Q: What does hybrid DFT (HSE06) give for LaO4Y (#1) (+1.5% (010) biaxial strain)?
A: The volume is 14.4 Å³ per atom.

Q: What does PET-OMat-S (machine-learned potential) give for Te (#152) (+1% [0001] uniaxial strain)?
A: The volume is 35.3 Å³ per atom.
As measured, unstrained Te (P3121) has a volume of 33.94 Å³/atom (diffraction).

Q: What does DFT (LDA) give for InSbSn (#156) (-1.5% [0001] uniaxial strain)?
A: The volume is 27.7 Å³ per atom.

Q: What does DFT (r2SCAN) give for As2In4NP (#38)?
A: The volume is 24.2 Å³ per atom.

Q: What does revPBE0 give for Si3Sn5 (#8)?
A: The volume is 29.2 Å³ per atom.

Q: What does PET-OMat-S (machine-learned potential) give for CNbZr2 (#63) (+1% (010) biaxial strain)?
A: The volume is 16.9 Å³ per atom.

Task: estimate the DFT (LDA) result for MgGa2SnN4 (Pmm2).
Answer: volume 12.3 Å³ per atom

Task: estimate the DFT (LDA) result for Al2CuIr (#187).
Answer: volume 13.4 Å³ per atom

Q: What does DFT (r2SCAN) give for F6NiPt (#148)?
A: The volume is 11.9 Å³ per atom.
In experiments on it, the volume is 12.00 Å³/atom (diffraction).

Q: What does r²SCAN+SOC give for AuSi (Immm)?
A: The volume is 18.2 Å³ per atom.

Q: What does EAM (force field) give for Ni2Ti (#227) (-1.6% [001] uniaxial strain)?
A: The volume is 12.8 Å³ per atom.

Task: estimate the DFT (r2SCAN) result for BeCdGeOS3 (#1).
Answer: volume 18.7 Å³ per atom

Task: estimate the DFT-PBEsol result for Ta2MoRh (P4/mmm).
Answer: volume 16.0 Å³ per atom

Task: estimate the PET-OMat-S (machine-learned potential) result for AgCu2SbTe4 (#121) (at p = 4 GPa).
Answer: volume 28.1 Å³ per atom

Task: estimate the N12 result for Au3Pd (#139).
Answer: volume 16.6 Å³ per atom

Task: estimate the rMS-RPBEl result for Cd2HgMgSe4 (#25).
Answer: volume 29.2 Å³ per atom